Calculated properties

Ba2IrCu (R3m) by HSE06 → cell volume per atom 35.7 Å3/atom
Au<sub>2</sub>BaMgZn<sub>2</sub> (#164) by r2SCAN → cell volume per atom 22.5 Å3/atom
In3Al2P3As2 (Imm2), +1% biaxial strain in the (001) plane by r2SCAN → cell volume per atom 24.7 Å3/atom
Al<sub>3</sub>As<sub>5</sub>BGa (#160), -2.25% biaxial strain in the (0001) plane by PET-OMat-S (machine-learned potential) → cell volume per atom 21.0 Å3/atom
As<sub>2</sub>W (#12), -1.2% biaxial strain in the (010) plane by HSE06 → cell volume per atom 16.4 Å3/atom
GdHS (#194) by r2SCAN → cell volume per atom 15.7 Å3/atom
LaYSe3 (Fdd2) by r²SCAN+D3(BJ) → cell volume per atom 31.5 Å3/atom
NTa (#189), -1.6% biaxial strain in the (0001) plane by PET-OMat-S (machine-learned potential) → cell volume per atom 11.3 Å3/atom; vs experimental value: unstrained NTa (P-62m): volume 11.34 Å³/atom (diffraction)
AlAsGa<sub>2</sub>Sb<sub>2</sub> (#156) by PBEsol → cell volume per atom 26.8 Å3/atom
ZrNbWN3 (P-3m1) by SevenNet-l3i5 (machine-learned potential) → cell volume per atom 11.0 Å3/atom
CaMgTi2O6 (R3) by rigid-ion Morse (force field) → cell volume per atom 11.5 Å3/atom
Rh2CuGe (Fm-3m) by r2SCAN → cell volume per atom 13.0 Å3/atom